GGA-PBEsol predicts that Ba₂CaHf₃O₉ [P3̄m1, No. 164] has a calculated smallest direct gap of 3.722 eV.
GGA-PBEsol predicts that Co₅Ag₂Cu [P3m1, No. 156] (-0.75% isotropic strain within the (0001) plane) has a lattice constant a of 2.564 Å, a lattice constant c of 16.97 Å, a density of 9.863 g/cm³, a mean distance to the nearest neighbour of 2.472 Å, a shortest distance from Co to its first shell of neighbours of 2.391 Å and a longest distance from Co to its first shell of neighbours of 2.747 Å.
GGA-PBE predicts that a sheet of ZrTiSn2S8 (+3% biaxial strain in its plane) has a mean distance to the nearest neighbour of 2.535 Å, a height between the outermost atoms of 2.875 Å, a shortest distance from S to its first shell of neighbours of 2.477 Å and a longest distance from S to its first shell of neighbours of 2.662 Å.
GGA-PBEsol predicts that MnFe₂Pt₄Co₅ [Pmmm, No. 47] has a formation energy of -0.10 eV/atom.
PET-OMat-S (machine-learned potential) gives Cd₂SeTe [P3m1, No. 156] (+1.6% isotropic strain within the (0001) plane) an energy relative to the unstrained cell of 3.533 meV/atom and a mean in-plane stress, positive in tension of 1.048 GPa.
PBE+D3(BJ) gives Se [Pbam] a density of 5.686 g/cm³, a mean distance to the nearest neighbour of 2.483 Å, a lattice constant a of 4.098 Å, a lattice constant b of 8.350 Å, a lattice constant c of 2.696 Å and a shortest distance from Se to another atom of 2.483 Å. In experiments on Se (phase not stated), the density is 4.79 g/cm³ (at STP).
r2SCAN meta-GGA gives Ti₂IrCo₅ [Amm2, No. 38] a density of states within about 0.2 eV of the Fermi level of 1.037 states/eV per atom.
DFT-LDA gives Zr₃VC₄ [Pm3̄m, No. 221] (at the lattice parameters of Zr₃TaC₄) a density of states within about 0.2 eV of the Fermi level of 0.355 states/eV per atom and a largest spin moment on one atom of 0.000 μB.
GGA-PBEsol predicts that Zn3S2Se [Cc] has a calculated smallest direct gap of 1.938 eV.
PET-OMat-S (machine-learned potential) gives SrRuO₃ [Imma, No. 74] (pressurized to 5 GPa) a volume of 12.1 Å³/atom. When SrRuO3 (Pnma) at ambient pressure is measured, the volume is 12.08 Å³/atom (diffraction).
GGA-PBEsol predicts that Cs₂LiInCl₆ [Fm3̄m, No. 225] has a calculated smallest direct gap of 2.636 eV.
SevenNet-l3i5 (machine-learned potential) predicts that Ba₂FeTaO₆ [P4/mmm, No. 123] has a volume of 13.9 Å³/atom.
GGA-PBEsol gives pyrite-type PdS₂ [Pa3̄, No. 205] a density of 5.641 g/cm³, a mean distance to the nearest neighbour of 2.194 Å, a lattice constant a of 5.856 Å and a mean distance from the S site to its 4 nearest neighbours of 2.374 Å. In the lab, PdS2 (orthorhombic, Pbca) shows a density of 4.71 g/cm³.
GGA-PBE predicts that CaMnBi₂ [P4/nmm, No. 129] (-3% isotropic strain within the (110) plane) has a density of states within about 0.2 eV of the Fermi level of 0.371 states/eV per atom and a largest spin moment on one atom of 3.605 μB. Experiment gives unstrained CaMnBi2 (P4/nmm) an ordered moment of 3.73 μB (for Mn, 10 K, neutron powder diffraction).
GGA-PBE predicts that Pb₃ZrTi₂O₉ [Cmm2, No. 35] (uniaxial strain ∥ [010]: +3.6%) has a longest distance from O to its first shell of neighbours of 2.123 Å and a mean transverse strain of -2.429 %.
PBE0 gives InAs (uniaxial strain ∥ [111]: +0.75%) a calculated band gap of 0.35 eV. Experiment gives unstrained InAs (sphalerite, F-43m) a band gap of 0.36 eV (at Γ).
PBE+D3(BJ) predicts that SnSSe [P3m1, No. 156] has a lattice constant a of 3.746 Å, a lattice constant c of 23.73 Å, a density of 5.292 g/cm³, a mean distance to the nearest neighbour of 2.646 Å, a shortest distance from Sn to its first shell of neighbours of 2.600 Å and a longest distance from Sn to its first shell of neighbours of 2.706 Å.
GGA-PBEsol predicts that In₄P₂AsSb [P4̄m2, No. 115] (pressurized to 6 GPa) has a lattice constant a of 4.189 Å, a lattice constant c of 11.81 Å, a density of 5.755 g/cm³, a mean distance to the nearest neighbour of 2.534 Å, a shortest distance from Sb to its first shell of neighbours of 2.692 Å and a longest distance from Sb to its first shell of neighbours of 2.692 Å.
PET-MAD-S 1.6 (machine-learned potential) gives WO3 [Pm-3m] a lowest optical phonon at the zone centre (negative if imaginary) of -252.9 cm⁻¹.
r2SCAN meta-GGA gives PdCuSnBi [P3m1] a density of states within about 0.2 eV of the Fermi level of 0.366 states/eV per atom and a mean Fermi velocity of 9.878 10⁵ m/s.
MACE-MPA-0 (machine-learned potential) predicts that Sn₅Ge₃C₄ [P3m1, No. 156] has a bulk modulus of 66 GPa.
GGA-PBE predicts that Hg2ZnCd3SSe5 [P3m1] has a density of 5.989 g/cm³, a mean distance to the nearest neighbour of 2.622 Å, a lattice constant a of 4.304 Å, a lattice constant c of 21.27 Å and a mean distance from the Hg site to its 4 nearest neighbours of 2.684 Å.
WC predicts that BAs [P63/mmc] has a formation energy of 0.94 eV/atom.
GGA-PBE gives La₄CoZn [F4̄3m, No. 216] a lattice constant a of 13.90 Å.
GFN1-xTB (tight binding) gives Al₃P₂As [P3m1, No. 156] (uniaxial strain ∥ [0001]: +1.5%) a lowest optical phonon at the zone centre (negative if imaginary) of 61.16 cm⁻¹.
GGA-PBE predicts that a two-dimensional crystal of Bi₂ScSbSe₂Te₄ (remark: doubtful) has an electron affinity of 4.54 eV.
PET-OMat-S (machine-learned potential) gives B2 VRu [Pm-3m] a shear modulus (Hill average) of 68.56 GPa, a Young's modulus (Hill average) of 186.8 GPa, an elastic constant C11 of 285.0 GPa, an elastic constant C12 of 197.5 GPa and an elastic constant C44 of 92.66 GPa.
GGA-PBE predicts that SnSi₂Ge₃ [P3m1, No. 156] (remark: doubtful: it includes the strain energy of another functional's geometry) has a formation energy of 0.10 eV/atom.
PBE+D3(BJ) predicts that Cd₂PCl [R3m, No. 160] has a volume of 27.9 Å³/atom.
MACE-MPA-0 (machine-learned potential) gives Na₂Hf₃Cl₈ [R3m, No. 160] (+4.5% isotropic strain within the (112̄0) plane) an energy relative to the unstrained cell of 15.00 meV/atom and a mean in-plane stress, positive in tension of 1.996 GPa.
rigid-ion Morse (force field) predicts that GeSi3O8 [Cmmm] (+1.12% shear strain between [010] and [001]) has an energy relative to the unstrained cell of 0.360 meV/atom and a shear stress of 1.210 GPa.
HSE06@PBE predicts that alpha-quartz SiO2 [P3121] (+1.5% biaxial strain in the (0001) plane) has a calculated smallest direct gap of 7.902 eV. Measurements on unstrained SiO2 (P42/mnm) find an optical gap of 8.75 eV (single crystal, 290 K, optical absorption threshold).